Simulation summary

PBEsol run on tetragonal Zr2PdCu3In2 intermetallic [P-4m2, no. 115] finished: cell volume per atom = 16.4 A^3/atom
PBEsol run on WGe2 [I4/mmm], +1% uniaxial strain along [110] finished: cell volume per atom = 15.0 A^3/atom
rigid-ion Morse (force field) run on monoclinic calcium zirconium titanium oxide CaZrTi2O7 [C2, no. 5] (remark: doubtful: it relaxed to a cell whose proportions differ from the given one's by over 8%) finished: cell volume per atom = 14.4 A^3/atom
r2SCAN run on tetragonal HfAg5 intermetallic [P4/mmm, no. 123], -1% biaxial strain in the (001) plane finished: cell volume per atom = 17.9 A^3/atom
PBEsol run on trigonal Ta2W3C2N3 [P3m1, no. 156] finished: cell volume per atom = 10.4 A^3/atom
LDA run on YCo2Ge2 [I4/mmm], -1.5% biaxial strain in the (001) plane finished: cell volume per atom = 14.7 A^3/atom
PBEsol run on TiNb2WP4 [Pmm2] finished: cell volume per atom = 15.0 A^3/atom
PET-OMat-S (machine-learned potential) run on rhombohedral TlPF6 [R-3m, no. 166], +0.8% biaxial strain in the (0001) plane finished: cell volume per atom = 16.1 A^3/atom; vs experiment: unstrained TlPF6 (Pa-3): volume = 15.64 Å³/atom (diffraction)
HSEsol run on Ti2NiAu [P4mm], +2.4% biaxial strain in the (100) plane finished: cell volume per atom = 14.9 A^3/atom
PBEsol run on monoclinic SrSbH [P2_1/m, no. 11] finished: cell volume per atom = 24.9 A^3/atom
PET-OMat-S (machine-learned potential) run on orthorhombic TiMo3 intermetallic [Immm, no. 71] finished: cell volume per atom = 15.7 A^3/atom
r²SCAN+rVV10 run on tetragonal Ge2HfO4 [P4_2/mbc, no. 135] finished: cell volume per atom = 15.3 A^3/atom
mBEEF run on hexagonal sodium calcium lutetium hydride NaCaLuH6 [P-6, no. 174], at 2.5 GPa finished: cell volume per atom = 10.6 A^3/atom
HSE06 run on MgSe [P42/mnm] finished: cell volume per atom = 27.5 A^3/atom
LDA run on monoclinic strontium calcium tin oxide SrCa3Sn2O8 [Pm, no. 6] finished: cell volume per atom = 13.1 A^3/atom
PBEsol run on monoclinic potassium mercury lead oxide K2HgPbO4 [P2/m, no. 10] finished: cell volume per atom = 15.8 A^3/atom
MACE-MPA-0 (machine-learned potential) run on tetragonal MgAg2SiTe4 [I-42m, no. 121], -1% biaxial strain in the (100) plane finished: cell volume per atom = 32.1 A^3/atom
OFR2 run on orthorhombic Ca2ZnNi2 intermetallic [Immm, no. 71], -0.8% biaxial strain in the (100) plane finished: cell volume per atom = 18.4 A^3/atom
PET-OMAD-S (machine-learned potential) run on triclinic potassium tin selenide K2SnSe3 [P-1, no. 2], -1% biaxial strain in the (001) plane finished: cell volume per atom = 32.4 A^3/atom
LDA run on trigonal gallium aluminum arsenide Ga3AlAs4 [P3m1, no. 156] finished: cell volume per atom = 22.2 A^3/atom
optPBE-vdW run on rhombohedral Na2TlPBr6 [R-3, no. 148] finished: cell volume per atom = 33.2 A^3/atom
MACE-MPA-0+D3(BJ) (machine-learned potential) run on rhombohedral scandium zinc hafnium oxide Sc2ZnHfO6 [R3, no. 146] finished: cell volume per atom = 11.7 A^3/atom
SevenNet-0 (machine-learned potential) run on hexagonal MoRu7 intermetallic [P-6m2, no. 187] finished: cell volume per atom = 14.3 A^3/atom
optB86b-vdW run on rhombohedral radium platinum bromide RaPtBr6 [R-3m, no. 166] finished: cell volume per atom = 30.7 A^3/atom
PBEsol run on cubic sodium bismuth sulfide Na3BiS4 [I-43m, no. 217] finished: cell volume per atom = 22.8 A^3/atom
PBEsol run on orthorhombic SrAlPt2Ga4 intermetallic [Amm2, no. 38] finished: cell volume per atom = 18.1 A^3/atom
PET-OMAD-S (machine-learned potential) run on In2Te5 [I4/m] finished: cell volume per atom = 33.2 A^3/atom; vs experiment: In2Te5 (C2/c): volume = 35.19 Å³/atom (diffraction)
HSE06 run on monoclinic In4BAs2PSb2 [Cm, no. 8] finished: cell volume per atom = 26.7 A^3/atom
PET-MAD-S 1.6 (machine-learned potential) run on orthorhombic In2Au4SbBi [Fmmm, no. 69] finished: cell volume per atom = 23.7 A^3/atom
PET-OMAD-S (machine-learned potential) run on Cd4SSe2Te [Pmm2] finished: cell volume per atom = 28.7 A^3/atom
PBEsol run on NiAs-type CrTe [P6_3/mmc, no. 194] finished: cell volume per atom = 20.9 A^3/atom; vs experiment: volume = 21.31 Å³/atom (diffraction)
HSE06 run on gupeiite (Fe3Si), -1.2% uniaxial strain along [110] finished: cell volume per atom = 12.2 A^3/atom; vs experiment: unstrained Fe3Si (Fm-3m): volume = 11.24 Å³/atom (diffraction)